Computed values

According to r²SCAN+D3(BJ), ordered SnS0.5Se1.5 (space group Cm) has a length of lattice vector a of 13.96 angstrom, a b lattice parameter of 3.787 angstrom, a c-axis length of 6.549 angstrom, a density of 5.496 g cm⁻³, an average nearest-neighbor distance ⟨d_NN⟩ of 2.649 angstrom and a lattice parameter β (conventional cell) of 117.9 °.

According to PBE+D3(BJ), a Sn atom occupying an In lattice site (Sn(In)) (site 2 of 2) in epsilon-indium monoselenide (1-in-16 doping, with +1.5% equibiaxial strain parallel to (0001)) has a length of lattice vector a of 4.085 angstrom, a c-axis length of 16.37 angstrom, a ⟨d⟩ from the doped site to its 4 NNs of 2.770 angstrom and a ΔV/V (per-atom volumes) of 0.044 %.

According to DFT (PBEsol), CrPdSb2 (space group P-3m1) has a length of lattice vector a of 4.088 angstrom, a c-axis length of 5.518 angstrom, a density of 8.359 g cm⁻³, an average nearest-neighbor distance ⟨d_NN⟩ of 2.727 angstrom and a minimum interatomic distance of 2.721 angstrom.

According to DFT (PBEsol), Ni2CoSi6 (space group P-3m1) has a length of lattice vector a of 3.766 angstrom and a c-axis length of 9.323 angstrom.

According to DFT (PBEsol), a Ga atom occupying a Ge lattice site (Ga(Ge)) in α-cristobalite germanium dioxide (space group P4_12_12) (doped with 12.5% gallium) has a length of lattice vector a of 5.008 angstrom, a c-axis length of 7.138 angstrom, a ⟨d⟩ from the doped site to its 4 NNs of 1.836 angstrom and a ΔV/V (per-atom volumes) of 1.492 %.

At the DFT (PBEsol) level, HfSiC2 (space group P6_3mc) (at a (0001) biaxial strain of +0.8%, indices referred to the ordered structure's axes) shows a length of lattice vector a of 3.369 angstrom and a c-axis length of 10.65 angstrom.

According to DFT (PBEsol), F substituting for O (next to 2 Mg and 4 Zn) in Mg2ZnO3 (space group I4/mmm) (1 in 15) has a length of lattice vector a of 3.024 angstrom, a c-axis length of 12.80 angstrom, a ⟨d⟩ from the doped site to its 6 NNs of 2.237 angstrom and a ΔV/V (per-atom volumes) of 2.867 %.

At the r²SCAN+rVV10 level, an Au atom occupying a Ge lattice site (Au(Ge)) in GeSb2STe3 (space group R3m) (1 of 4 replaced) shows a length of lattice vector a of 4.154 angstrom, a ⟨d⟩ from the doped site to its 3 NNs of 2.626 angstrom and a ΔV/V (per-atom volumes) of -0.141 %.

At the DFT (PBEsol) level, a P atom occupying a C lattice site (P(C)) (next to 3 Si and 1 W) in WSiC2 (space group P3m1) (doped with 25% phosphorus) shows a length of lattice vector a of 3.164 angstrom, a c-axis length of 11.85 angstrom, a ⟨d⟩ from the doped site to its 4 NNs of 2.238 angstrom and a ΔV/V (per-atom volumes) of 11.90 %.

According to DFT (PBEsol), Si on a lattice site (Si(Cu)) in fcc copper (1 of 27 replaced) has a length of lattice vector a of 3.581 angstrom, a ⟨d⟩ from the doped site to its 12 NNs of 2.529 angstrom and a ΔV/V (per-atom volumes) of 0.179 %.

According to DFT (PBEsol), a Cl atom occupying an O lattice site (Cl(O)) (site 2 of 2) in Au4CaSrO8 (space group I-4) (doped with 12.5% chlorine) has a length of lattice vector a of 6.197 angstrom, a c-axis length of 10.52 angstrom, a ⟨d⟩ from the doped site to its 2 NNs of 2.349 angstrom and a ΔV/V (per-atom volumes) of 8.252 %.

According to PBE+D3(BJ), Sn3SSe5 (space group P3m1) has a length of lattice vector a of 3.812 angstrom and a c-axis length of 17.93 angstrom.

At the DFT (PBEsol) level, C54-titanium disilicide shows a length of lattice vector a of 4.757 angstrom, a b lattice parameter of 8.169 angstrom and a c-axis length of 8.510 angstrom. As measured, it has a = 4.8, b = 8.268, c = 8.552 Å (diffraction, on the paper's own axes).

According to DFT (PBE), a F atom occupying an O lattice site (F(O)) (site 3 of 3) in tantalum pentoxide (space group Cmmm) (1-in-20 doping, with +1.5% equibiaxial strain parallel to (001)) has a length of lattice vector a of 3.929 angstrom, a b lattice parameter of 13.35 angstrom, a c-axis length of 3.870 angstrom, a ⟨d⟩ from the doped site to its 2 NNs of 2.139 angstrom and a ΔV/V (per-atom volumes) of -0.244 %.

At the DFT (PBE) level, a B atom occupying a Si lattice site (B(Si)) in silica (space group P6_322) (1 of 12 replaced) shows a length of lattice vector a of 5.045 angstrom, a c-axis length of 8.535 angstrom, a ⟨d⟩ from the doped site to its 4 NNs of 1.460 angstrom and a ΔV/V (per-atom volumes) of -3.610 %.

At the DFT (PBEsol) level, CdMg2O3 (space group C2/m) shows a length of lattice vector a of 13.59 angstrom, a b lattice parameter of 3.096 angstrom, a c-axis length of 6.262 angstrom, a density of 5.425 g cm⁻³, an average nearest-neighbor distance ⟨d_NN⟩ of 2.128 angstrom and a lattice parameter β (conventional cell) of 103.8 °.